First-principles data

Compound; Space group; Case; measured; Theory; Remark; Result
GeSi₅N₈; I4̄; -; -; DFT (PBEsol); doubtful; hole eff. mass (directional harmonic avg.) 1.281 m_e
AlFeO₃; R3c; -; AlFeO3 (Pna21): volume = 9.85 Å³/atom (298 K, diffraction); DFT (PBEsol); not the ground state; atomic volume 9.3 Å³ per atom
Al₂PN; P4̄m2; -; -; MACE-MPA-0 (machine-learned potential); -; "isotropic shear modulus μ (Hill approximation) 52.54 GPa; E_VRH 138.5 GPa; elastic stiffness constant C11 180.9 GPa; elastic stiffness constant C12 79.02 GPa; elastic stiffness constant C13 111.4 GPa; elastic stiffness constant C33 178.4 GPa"
In₂GaAlO₆; R3; under biaxial strain of +3% in the (0001) plane; -; GW (G₀W₀@PBEsol); -; calculated minimum direct energy gap 3.375 eV
CdHgSeTe; Pmm2; under biaxial strain of -3% in the (001) plane; -; PET-OMat-S (machine-learned potential); -; "energy difference ΔE with respect to the unstrained lattice 7.541 meV per atom; ⟨σ∥⟩ (tension positive) -1.222 GPa"
TiWMo₂Si₈; I4̄m2; -; -; AM05; doubtful: the average over energy may be far from the value at the Fermi level itself, and can even change the other way; density of states N(E) averaged over approximately EF ± 0.4 eV 0.305 states/eV per atom
ZrVSiGe; Pmm2; under biaxial strain of +1.2% in the (001) plane; -; DFT (PBEsol); -; "density of states N(E) averaged over approximately EF ± 0.2 eV 0.847 states/eV per atom; energy difference ΔE with respect to the unstrained lattice 3.125 meV per atom; ⟨σ∥⟩ (tension positive) 2.700 GPa"
HfZrV₂Si₄; Pmmm; in the unit cell of HfZrTi₂Si₄; -; DFT (PBE); -; density of states N(E) averaged over approximately EF ± 0.2 eV 0.654 states/eV per atom